Computed values

compound & symmetry & case & theory & calculated band gap [eV] & expt. \\
\hline
alpha-selenium monobromide & - & external pressure of 2 GPa & HSE06@PBE & 1.39 & - \\
orthorhombic MoCrO6 & No. 38 & biaxially strained by -0.75% in the (001) plane & HSE & 2.90 & - \\
hexagonal TaSb & No. 194 & - & GGA-PBEsol & 0.00 & - \\
Mn2GeMoO7 & Cm & - & r2SCANh & 1.50 & - \\
tetragonal LaYTi2O6 & No. 123 & lattice fixed to that of LaYSc2O6 & HSE & 0.00 & - \\
Ag2TaNbO6 & R3 & - & GGA-PBE & 1.65 & - \\
trigonal ordered Hf0.5Zr0.5Se2 & No. 164 & - & HSE & 0.75 & - \\
rhombohedral Zr2CN & No. 166 & biaxially strained by +1.5% in the (0001) plane & PBE+SOC & 0.00 & - \\
Al4SbPAs2 & Pm & +1.5% uniaxial strain along [001] & PBEsol+D3(BJ) & 0.47 & - \\
α-cesium tin iodide & - & - & GW (G0W0@PBE) & 0.82 & - \\
MgZnSe2 & R-3m & - & PBE0 & 1.96 & - \\
rhombohedral lead titanate & No. 160 & lattice fixed to that of BaTiO3 & GGA-PBE & 2.29 & - \\
triclinic CdSnSiGeO7 & No. 1 & biaxially strained by -2% in the (001) plane & GGA-PBE & 2.26 & - \\
hexagonal Al4AsPSe3 & No. 187 & lattice fixed to that of Al4AsPS3 & GGA-PBE & 0.00 & - \\
4H-SiC & P63mc & -1% biaxial strain in the (0001) plane & HSE06@PBE & 3.12 & unstrained SiC (4H polytype, P63mc): band gap 3.26 eV \\
tetragonal LaLuAl2O6 & No. 121 & - & PBE0@PBE & 6.29 & - \\
orthorhombic Sn2GeSiO8 & No. 65 & biaxially strained by -1% in the (010) plane & PBE0@PBE & 4.30 & - \\
In8TeSeS6 & Cm & -0.5% biaxial strain in the (010) plane & GGA-PBE & 1.22 & - \\
orthorhombic Ti2NbCN2 & No. 44 & lattice fixed to that of Zr2NbCN2 & WC & 0.00 & - \\
In2GeSiO7 & Cm & - & GGA-PBE & 2.24 & - \\
AlAg & P4/mmm & - & r²SCAN & 0.00 & - \\
InBr3 & - & sheet & WC & 2.99 & - \\
tetragonal KCuNbN2 & No. 115 & +1.6% biaxial (100) strain at constant perpendicular cell length & GGA-PBEsol & 0.00 & - \\
MnFePdNi5 & P4/mmm & +1.6% biaxial strain in the (100) plane & GGA-PBE & 0.00 & - \\